DFT results

When defect chalcopyrite CdGa2S4 (space group I-4) is calculated with HSEsol, the calculated VBM–CBM gap is 3.30 eV. In experiments on it, the band gap is 3.44 eV. We ran G₀W₀@r2SCAN on chalcopyrite silver gallium sulfide (space group #122) (based on the r2SCAN crystal structure) and found that its calculated VBM–CBM gap is 2.42 eV. Experiment gives AgGaS2 (I-42d) a band gap of 2.7 eV (chalcopyrite, 298 K). We ran r2SCAN0 on scheelite calcium tungstate (based on the r2SCAN crystal structure) and found that its calculated VBM–CBM gap is 6.78 eV. When Cd₄As₂Br₃ (space group #205) is calculated with HSE06, the calculated VBM–CBM gap is 1.82 eV. When NaSc(SeO3)2 (space group Pnma) is calculated with r2SCANh, the calculated VBM–CBM gap is 5.18 eV. When it is measured, the optical gap is 5.5 eV (298 K, UV-vis diffuse reflectance). When marcasite-type osmium diantimonide is calculated with PBEsol, the calculated VBM–CBM gap is 0.32 eV. Experimentally, OsSb2 (Pnnm) has a band gap of 0.21 eV (powder, 298 K, diffuse reflectance). When europium manganite (space group #62) is calculated with r2SCAN, the calculated VBM–CBM gap is 0.00 eV. When tetragonal zircon bismuth vanadate is calculated with r2SCAN, the calculated VBM–CBM gap is 2.88 eV. When Cu₃Ba₂NaS₅ (space group #12) (based on the r2SCAN crystal structure) is calculated with LC-ωPBE, the calculated VBM–CBM gap is 6.45 eV. We ran G₀W₀@r2SCAN on CsSc(SeO3)2 (space group Pnma) (on the r2SCAN structure) and found that its calculated VBM–CBM gap is 7.18 eV. In experiments on it, the optical gap is 5.2 eV (298 K, UV-vis diffuse reflectance). When KTP-type rubidium titanyl arsenate is calculated with HSE06+D3, the calculated VBM–CBM gap is 4.96 eV. We ran G₀W₀@HSE06 on Cd₄As₂I₃ (space group #205) (structure relaxed with r2SCAN+rVV10) and found that its calculated VBM–CBM gap is 2.50 eV.